{"compound": "CoGeO3", "space_group": "Cmcm", "method": "vdW-DF-cx", "remark": "not the ground state", "near-Fermi-level density of states (DOS, window half-width ≈ 0.2 eV) [states/eV per atom]": 0.507, "degree of spin polarisation around EF [%]": -100, "max. atomic spin moment ms [Bohr magnetons]": 2.545, "experimental value": "CoGeO3 (C2/c): ordered moment = 2.86 μB (single crystal, for Co, 3 K, single-crystal neutron diffraction)"}